Computed values

Formula; Space group; Method; Remark; Result; experiment
rocksalt OZn; Fm-3m, no. 225; r²SCAN+rVV10; -; average volume per atom 10 Å3/atom; OZn (P63mc): volume 11.80 Å³/atom (diffraction)
GaAs1−xPx (x = 0.625)/InxGa1−xAs (x = 0.25) heterojunction, (001) orientation, at the in-plane lattice constant of GaAs; -; HSE06+SOC; -; "conduction-band offset (second layer minus the first layer) -0.456 eV; valence-band offset (first layer minus the second layer) -0.276 eV; calculated band gap of the first layer 1.68 eV; calculated band gap of the second layer 0.950 eV"; -
film of magnesium oxide (100) on cubic carbon (100), fit 3; -; r²SCAN+rVV10; -; minimum interfacial distance 1.46 Å; -
film of zinc germanium nitride (100) on beryllium oxide (10-10); -; r²SCAN+rVV10; -; "separation work 0.869 J/m^2; minimum interfacial distance 1.78 Å; potential step due to the interface dipole 0.248 eV"; -
film of AuSn4 (010) on lead telluride (100); -; r²SCAN+rVV10; this method failed a lab check: work of separation; separation work 0.545 J/m^2; -
I4/mmm Sr2TiO4(001) on Fd-3m Si(100), fit 2; -; r²SCAN+rVV10; -; "minimum interfacial distance 1.68 Å; potential step due to the interface dipole -3.55 eV"; -
film of actinium (100) on cubic strontium zirconate (100); -; r²SCAN+rVV10; this method failed a lab check: work of separation; separation work 1.62 J/m^2; -
film of Gd2BiO2 (001) on zinc selenide (100), fit 2; -; r²SCAN+rVV10; this method failed a lab check: work of separation; separation work 2.07 J/m^2; -